Simulation summary

crystal	space group	case	theory	remark	result	measured
intermetallic Hf₂ZrMoPb₂	Immm	-	PET-MAD-S 1.6 (machine-learned potential)	doubtful: it relaxed to a cell whose proportions differ from the given one's by over 8%	E_form -0.06 eV per atom	-
intermetallic BaSrAl₈	C2/m	-	PBE+D3(BJ)	-	calculated energy gap between occupied and unoccupied states 0.000 eV	-
SrRuO3	I4/mcm	-	MACE-MPA-0 (machine-learned potential)	-	V/N 12.5 Å³/atom	SrRuO3 (Pnma): volume = 12.08 Å³/atom (diffraction)
D1a WNi₄(001) slab	-	7.1 Å thick	PBE	-	E_vac − EF 4.78 eV	-